Computed values

formula, symmetry, system, experiment, functional, remark, result
Rh2Co, P-3m1, "(10-10) surface, 9.1 Å film", -, PBEsol, -, work function 4.9 eV
ferroelectric RbH2PO4, Fdd2, "neutral H vacancy, 32-atom cell, from the pure elements", -, HSE06, doubtful: it includes the strain energy of another functional's geometry, formation energy 3.4 eV
Ga₆Se₅S, Cm, "2D sheet, 2-layer", -, r²SCAN+D3(BJ), doubtful, electron effective mass 0.19 electron masses
1T-SnSe2, P-3m1, "Lu substituting for Sn, 1 in 9", -, r²SCAN+D3(BJ), -, substitution energy -2.7 eV
Ba2In2O5, C2/m, "(001) surface, 5.9 Å film", "Ba2In2O5 (Ima2): optical gap = 2.94 eV (at an unstated temperature, by diffuse reflectance spectroscopy, on a polycrystal)", HSE06, -, calculated smallest direct gap 2.646 eV
NbS, P3m1, "Pb(Nb), 1 out of 18", -, HSE06, -, substitution energy 4.3 eV
ZrNiSi2, Cmcm, "(001) surface, 3.8 Å film", -, LDA, doubtful: it includes the strain energy of another functional's geometry, surface energy 1.9 J/m²
Ag₂Cu₅Al₅, P3m1, "neutral Cu(Al) (site 5 of 5), pure-element reservoirs, 48-atom supercell", -, MACE-MPA-0 (machine-learned potential), -, formation energy -0.2 eV
Ta₃Mo, -, "slab model of the (001) surface, around 11 Å thick, {332} surface in the parent cubic setting, substitutional Nb on the outermost Ta sites", -, PBEsol, -, density of states within about 0.2 eV of the Fermi level 0.895 states/eV per atom
Ti₆CN, P3̄1c, "neutral Nᵢ, pure-element reservoirs, 48-atom supercell", -, r²SCAN, -, formation energy -4.1 eV
SrRhO₄, C2/c, -, -, PBEsol, doubtful, volume 14 Å³ per atom
GeTiTe₃, R3̄, "2D sheet, 1L", -, HSE06+D3(BJ), doubtful, electron affinity 4.7 eV